First-principles data

r2SCAN run on Rb4AuCl3 [Cmmm], cell parameters taken from Rb4AuBr3 (remark: without LO-TO splitting) finished: ω_max(Γ) = 115 1/cm
PBEsol run on Ru3As2 [P-3m1] (remark: without LO-TO splitting) finished: ω_max(Γ) = 297 1/cm
r2SCAN run on CrB-type VB [Cmcm], ε_[010] = -2.4%, uniaxial (remark: without LO-TO splitting) finished: ω_max(Γ) = 792 1/cm
r2SCAN run on Sr2CaAl [P4mm] (remark: without LO-TO splitting) finished: ω_max(Γ) = 196 1/cm
PET-MAD-S 1.6 (machine-learned potential) run on Ga2Al4P3Sb3 [P3m1] (remark: without LO-TO splitting) finished: ω_max(Γ) = 435 1/cm
PBEsol run on ordered Cs0.5Rb0.5GeF3 [Pm] (remark: without LO-TO splitting) finished: ω_max(Γ) = 540 1/cm
SOGGA run on ZnIn2SiN4 [I-42m] (remark: without LO-TO splitting) finished: ω_max(Γ) = 766 1/cm
HSE06 run on MnGeN2 [P6_3/mmc], cell parameters taken from CoGeN2 (remark: doubtful; without LO-TO splitting) finished: ω_max(Γ) = 908 1/cm
LDA run on α-quartz SiO2 (remark: without LO-TO splitting) finished: ω_max(Γ) = 1147 1/cm [experiment: highest zone-centre phonon = 1157 cm⁻¹ (1.5 K, infrared reflectivity fit)]
PBEsol run on ordered Ba0.5Ca0.5ZnGe [P-3m1], cell parameters taken from BaCaZn2Sn2 (remark: doubtful: it relaxed to a cell whose proportions differ from the given one's by over 8%; without LO-TO splitting) finished: ω_max(Γ) = 171 1/cm
r²SCAN+rVV10 run on Sn2PtS3Se3 [Cm], at a pressure of 3 GPa (remark: without LO-TO splitting) finished: ω_max(Γ) = 337 1/cm
r²SCAN+D3(BJ) run on ordered In0.25Al0.75S [P6_3mc] (remark: without LO-TO splitting) finished: ω_max(Γ) = 491 1/cm
MACE-MPA-0 (machine-learned potential) run on ZrTiAs [I4/mmm], at a pressure of 5 GPa (remark: without LO-TO splitting) finished: ω_max(Γ) = 316 1/cm
CHGNet 0.3.0 (machine-learned potential) run on Cs2MoOBr5 [I4mm] (remark: without LO-TO splitting) finished: ω_max(Γ) = 802 1/cm
r2SCAN run on ordered Mg0.5Zn0.25Cd0.25Te [I-4] (remark: without LO-TO splitting) finished: ω_max(Γ) = 261 1/cm
r2SCAN run on Hg3NI3 [Pm] (remark: without LO-TO splitting) finished: ω_max(Γ) = 522 1/cm
optB88-vdW run on ZrTi2Se6 [R-3] (remark: without LO-TO splitting) finished: ω_max(Γ) = 267 1/cm
PBEsol run on Ti5In [P4/mmm] (remark: without LO-TO splitting) finished: ω_max(Γ) = 257 1/cm
r2SCAN run on MnZnP2O7 [C2] (remark: without LO-TO splitting) finished: ω_max(Γ) = 1107 1/cm
GFN1-xTB (tight binding) run on 3R-NbS2, +1.5% [11-20]/[1-100] shear strain (remark: without LO-TO splitting) finished: ω_max(Γ) = 344 1/cm [experiment: unstrained NbS2 (3-layer polytype, R3m): highest zone-centre phonon = 450 cm⁻¹ (Raman spectroscopy)]
HSE06 run on scheelite-type LuVO4 [I4_1/a], at a pressure of 20 GPa (remark: without LO-TO splitting) finished: ω_max(Γ) = 930 1/cm [experiment: LuVO4 (I41/a) at ambient pressure: highest zone-centre phonon = 830 cm⁻¹ (Raman)]
r2SCAN run on Ba3Lu4O9 [R3], -2.4% biaxial strain parallel to (10-10) (remark: without LO-TO splitting) finished: ω_max(Γ) = 715 1/cm
r²SCAN+D3(BJ)-ATM run on CdCN2 [R-3m], +0.5% biaxial strain parallel to (0001) (remark: without LO-TO splitting) finished: ω_max(Γ) = 2044 1/cm
HSE06 run on Cs2AuAlH6 [Cm], cell parameters taken from Cs2AuGaH6 (remark: doubtful: it relaxed to a cell whose proportions differ from the given one's by over 8%; without LO-TO splitting) finished: ω_max(Γ) = 2061 1/cm